r2SCAN predicts that TlPbTeI (R3m, rhombohedral) has an orientationally averaged effective hole mass (harmonic average) of 0.373 m0. PBEsol gives MoSnO4 (P213) (+1.5% biaxial strain in the (001) plane) (remark: without LO-TO splitting) a highest-frequency Γ mode without LO–TO splitting of 916 cm^-1. As measured, MoSnO4 (P213) has a highest zone-centre phonon of 911 cm⁻¹ (nanostructure, Raman). PBEsol predicts that scheelite-type SrWO4 (remark: without LO-TO splitting) has a highest-frequency Γ mode without LO–TO splitting of 912 cm^-1. As measured, it has a highest zone-centre phonon of 921 cm⁻¹ (room-temperature Raman scattering). PET-OMat-S (machine-learned potential) predicts that YInN2 (P3m1, trigonal) (remark: doubtful) has a directionally averaged lattice thermal conductivity κ_L at 300 K of 31.76 W m-1 K-1, a κ_L (⊥ c, 300 K) of 34.96 W m-1 K-1, a c-axis lattice thermal conductivity at 300 K of 25.36 W m-1 K-1 and a Tr(κ_L)/3 at 300 K with zero isotopic mass variance of 31.84 W m-1 K-1. r2SCAN predicts that HfVGe2 (Imm2, orthorhombic) has a ΔE_f of -0.13 eV/atom. r2SCAN+rVV10 gives Sr2MnHgO2Se2 (Cm, monoclinic) a highest spin moment of any atom of 3.881 Bohr magnetons. LC-ωPBE gives LaIn4AgS8 (R3m, rhombohedral) a calculated direct gap E_g,dir of 5.956 eV. HSE06 predicts that TiCrC (P4/nmm, tetragonal) has a volume per atom of 10.6 Å3/atom. PET-MAD-S 1.6 (machine-learned potential) gives CdBe4S2Se3 (Imm2) a VRH shear modulus G of 43.88 GPa, a VRH Young's modulus of 110.4 GPa, a Poisson's ratio from the Hill-averaged bulk and shear moduli of 0.258, a longitudinal sound velocity v_l (polycrystalline) of 5.687 km s⁻¹, a shear sound speed (polycrystalline) of 3.247 km s⁻¹ and a Debye temperature from elastic constants of 410.4 K. r2SCAN predicts that In5NP2As2 (R3m, rhombohedral) ((0001) plane strained biaxially by -0.8%) has a lattice constant a of 4.078 angstrom, a c-axis lattice parameter of 50.81 angstrom, a theoretical density of 5.446 g/cm^3, an average nearest-neighbour interatomic distance of 2.455 angstrom, a distance from arsenic to the closest atom in its first coordination shell of 2.573 angstrom and a longest As bond length in the first coordination shell of 2.628 angstrom. PBEsol predicts that In7Sn3 (C2/m, monoclinic) has a lattice constant a of 16.23 angstrom, a b lattice parameter of 4.859 angstrom, a c-axis lattice parameter of 6.620 angstrom, a theoretical density of 7.423 g/cm^3, an average nearest-neighbour interatomic distance of 3.225 angstrom and a β (conventional cell) of 96.44 degrees. PBEsol gives FePtO3 (R-3, rhombohedral) (remark: not the ground state) a ΔE_f of -0.73 eV/atom.